Computed values

wolframite-type scandium niobate (P2/c), point defect Sb_Nb, 1 in 4
functional: GGA-PBEsol
computed largest eigenvalue gap in the neighborhood of the Fermi level: 3.355 eV
computed E_LUMO − E_HOMO: 3.355 eV
experimental value: undoped ScNbO4 (monoclinic wolframite-type, P2/c): band gap 4.8 eV (powder, UV-vis diffuse reflectance)